Calculated properties

Formula; Space group; Case; Functional; Result; measured
Pb2GaTaO6; R3; (10-17) surface; DFT-r2SCAN; surface formation energy 0.97 J m-2; -
Mg2InN; P63/mmc; -; DFT-r2SCAN; total magnetic moment per atom 0.00 Bohr magnetons per atom; -
pure-silica chabazite (SiO2); -; Cu_i; the study of a defect (r²SCAN, against HSE06's band edges); "E_f(defect) at EF = (EV + EC)/2 for the most favorable chemical potentials 2.19 eV; mid-gap formation enthalpy ΔHf of the Cu interstitial (Δμ_Cu = 0 relative to the element) 2.19 eV"; -
Pd3Te2; Cmcm; -; r²SCAN+rVV10; total magnetic moment per atom 0.00 Bohr magnetons per atom; -
LiGeSi7; P-43m; -; DFT-HSE06; calculated E_gap 0.00 eV; -
La5ThW2O13Cl5(1-10) surface; P-1; -; r²SCAN+rVV10; surface formation energy 0.77 J m-2; -
La5AsSe4; I4/mmm; -; r²SCAN+rVV10; compression modulus 75 GPa; -
K2Na4(O2)3; Pbca; -; r²SCAN+rVV10; formation energy -1.22 eV/atom; -
wülfingite (zinc hydroxide); -; -; DFT-r2SCAN; volume per atom 10.5 Å³ per atom; volume 10.72 Å³/atom (298 K, diffraction)
Rb2TiSi3O9; P63/m; -; DFT-r2SCAN; ε∞ (r2SCAN) 3.05; -
W7Tc2Si; P4/mmm; -; DFT-r2SCAN; compression modulus 312 GPa; -
Li3Cu(C6H4O3N)4·4H2O; P1; -; r²SCAN+D4; volume per atom 9.4 Å³ per atom; -
nickel gallate; Imma; -; r²SCAN+U (on a learned potential's structures, which DFT didn't relax again where its forces were small, with any size correction from that potential's own relaxations); O vacancy migration barrier along the lowest-energy path 1.24 eV; -
BaAl2HfO6; P-1; -; DFT-r2SCAN; ΔE vs. competing phases 35 meV atom⁻¹; -
BaY2Te4; Pnma; Va_Te^0; r²SCAN+rVV10; total magnetic moment difference (cell with one vacancy minus perfect cell) 1.02 Bohr magnetons; -
Hf2Zr4AgHg(101) surface; Pmmm; -; r²SCAN+rVV10; surface formation energy 2.17 J m-2; -